Computed values

PET-OMat-S+D3(BJ) (machine-learned potential) gives HfSnPtSe6 (R3) (-1.2% biaxial strain in the (0001) plane) (remark: without LO-TO splitting) a highest phonon wavenumber at q = 0 (without LO–TO splitting) of 229 cm⁻¹. r2SCAN predicts that BaPdPbSi2 (I4mm) has a calculated density of 7.195 g cm⁻³, an average nearest-neighbor distance of 2.754 Å, a length of lattice vector a of 4.662 Å, a length of lattice vector c of 10.77 Å and a Pb-site bond length averaged over the 5 nearest neighbours of 2.868 Å. HSE06 predicts that Mg2ZnCdTi2O8 (Imm2) has a softest optical mode frequency at q = 0 (negative if unstable) of 45.97 cm⁻¹. r2SCAN predicts that In2AlGa3As6 (P1) (in the unit cell of In2AlGa3P6) has an average nearest-neighbor distance of 2.393 Å and an As-site bond length averaged over the 4 nearest neighbours of 2.429 Å. LDA gives IrSnSe4 (P-1) a density of states N(E) averaged over approximately EF ± 0.4 eV of 0.611 states/eV per atom. PBEsol gives LiNbO2 (P6_3/mmc) (uniaxially strained by -3% along [11-20], zero transverse strain) a static k value of 14.0. r2SCAN+SOC gives SnGe (P-6m2) (+1.5% uniaxial strain along [0001], other dimensions held) a density of states N(E) averaged over approximately EF ± 0.2 eV of 0.030 states/eV per atom, a strain energy of 2.457 meV/atom and a uniaxial stress (+ tensile, − compressive) of 1.797 GPa. vdW-DF-C09 predicts that Ir4Ga3Al (P4/mmm) has a V/N of 13.9 A^3/atom. PBEsol predicts that SrCa3O4 (Pm-3m) has a formation energy per atom of -2.95 eV/atom. rev-vdW-DF2 predicts that In2C3N6 (R-3c) has a V/N of 14.5 A^3/atom. PBEsol gives Ti3AlN2 MAX phase a density of states N(E) averaged over approximately EF ± 0.4 eV of 0.451 states/eV per atom, a Hill shear modulus of 134.7 GPa, a Hill-averaged Young's modulus of 326.8 GPa, a stiffness matrix element C11 of 363.3 GPa, a stiffness matrix element C12 of 88.46 GPa and a stiffness matrix element C13 of 116.4 GPa. AM05 predicts that Al5NP4 (R3m) has a me* of 0.22 m_0. GFN1-xTB (tight binding) predicts that Pd7Cd (Fm-3m) (under uniaxial strain of +1.2% in the [110] direction) (remark: without LO-TO splitting) has a highest phonon wavenumber at q = 0 (without LO–TO splitting) of 189 cm⁻¹. PBEsol gives spinel ZnGa2O4 (remark: without LO-TO splitting) a highest phonon wavenumber at q = 0 (without LO–TO splitting) of 682 cm⁻¹. Experiment gives it a highest zone-centre phonon of 714 cm⁻¹ (Raman). optB88-vdW gives RuNiCu (P3m1) a formation energy per atom of 0.16 eV/atom. r2SCAN gives RbTl2NbSe4 (I-42m) a length of lattice vector a of 7.938 Å, a length of lattice vector c of 8.369 Å, a calculated density of 5.687 g cm⁻³ and an average nearest-neighbor distance of 2.745 Å. PBEsol gives Ga2Al5As2Sb5 (R3m) a formation energy per atom of -0.18 eV/atom. mBEEF predicts that ScPtPdIn (F-43m) has a calculated E_gap of 0.00 eV. PET-MAD-S 1.6 (machine-learned potential) predicts that GeSn6C (P3m1) (-1.2% biaxial strain parallel to (0001)) has a V/N of 28.3 A^3/atom. HSEsol predicts that MnPt5Fe2 (I4/mmm) (remark: not the ground state) has a V/N of 14.4 A^3/atom. GW (G₀W₀@PBEsol) predicts that Si2N2O (Cmc2_1) ((100) plane strained biaxially by +1.6%, remaining dimensions unchanged) has a calculated E_gap of 6.87 eV. r2SCAN gives thortveitite (Sc2Si2O7) (C2/m) (-1.5% biaxial strain parallel to (100)) a static k value of 9.7. PBEsol gives MgCdZn4Se6 (Pmm2) (remark: doubtful) a static k value of 10.0. r2SCAN predicts that Al3NPSb (Cm) has a density of states N(E) averaged over approximately EF ± 0.4 eV of 0.115 states/eV per atom.